With PBE, we obtain for rhombohedral Ca2Hg3Ge (space group R-3m) (uniaxial strain ∥ [11-20]: +1%) a V/N of 25.3 Å³/atom.
With SevenNet-0 (machine-learned potential), we obtain for orthorhombic HfVW (space group Imma) a lowest optical-branch frequency at the BZ center (negative for an imaginary mode) of 38.13 cm^-1.
Calculations on tetragonal Cs2PbSnBr2Cl4 (space group I4/mmm) with rev-vdW-DF2 yield a calculated band-gap energy of 1.18 eV.
In experiments on KRuO4 (I41/a), the ordered moment is 0.57 μB (for Ru, 3.5 K, neutron powder diffraction). With AM05, we obtain for scheelite-type KRuO4 a highest spin magnetic moment among all atomic sites of 0.469 μB.
Calculations on tetragonal IrPdGe (space group P4/nmm) with PW91 yield a DOS within ~0.2 eV of EF of 0.741 states/eV per atom.
Calculations on rhombohedral Y3LaO6 (space group R3) with PBE yield an E_form of -3.50 eV atom⁻¹.
With PBEsol, we obtain for RhAgSi2 (space group Pmn21) (at 6 GPa) a length of lattice vector a of 3.345 Å, a b of 5.571 Å, a unit-cell edge length c of 6.155 Å, a ρ_calc of 7.729 g/cm^3, an average distance from each atom to its closest neighbor of 2.402 Å and an average distance from the Rh site to its 9 nearest neighbors of 2.599 Å.
Calculations on HfZrO4 (space group P21/c) with SevenNet-l3i5 (machine-learned potential) yield an E_form of -3.41 eV atom⁻¹.